Benchmark for BaAu2O4 (I41/a)

Lattice constant c: lab: 10.251 Å (diffraction) | calculated: GGA-PBE 10.35 Å; r²SCAN 10.27 Å; LDA 10.2 Å
Volume: lab: 15.14 Å³/atom (diffraction) | calculated: rev-vdW-DF2 15.37 Å³/atom; GGA-PBEsol 15.06 Å³/atom; BEEF-vdW 16.08 Å³/atom; r²SCAN 15.37 Å³/atom; MACE-MPA-0 (machine-learned potential) 16.05 Å³/atom; r2SCAN+D3(BJ)-ATM 15.24 Å³/atom; PET-OMAD-S+D3(BJ) (machine-learned potential) 14.65 Å³/atom; B3LYP 15.94 Å³/atom; WC 15.13 Å³/atom; HSE 15.3 Å³/atom; r2SCANh 15.24 Å³/atom; r2SCAN+D3(BJ) 15.17 Å³/atom; PW91 15.73 Å³/atom; GGA-PBE 15.83 Å³/atom
Lattice constant a: lab: 6.43 Å (diffraction) | calculated: LDA 6.355 Å; GGA-PBE 6.574 Å; r²SCAN 6.473 Å